Computed values

At the PET-OMat-S (machine-learned potential) level, TiNb (space group Pmm2, no. 25) shows a volume of 17.7 Å^3/atom. At the r2SCAN+D3(BJ) level, C₁₀H₁₀Cl₂HgN₆O₂ (space group P-1, no. 2) (at 1 GPa) shows a volume of 10.3 Å^3/atom. When C10H10Cl2HgN6O2 (P-1) at ambient pressure is measured, the volume is 11.54 Å³/atom (298 K, diffraction). At the DFT-r2SCAN level, FeCu12In3 (space group P4/mmm) shows a volume of 13.3 Å^3/atom. At the DFT-PBEsol level, Zr₂CoZn (space group P4/mmm, no. 123) (remark: not the ground state; doubtful) shows a volume of 16.6 Å^3/atom.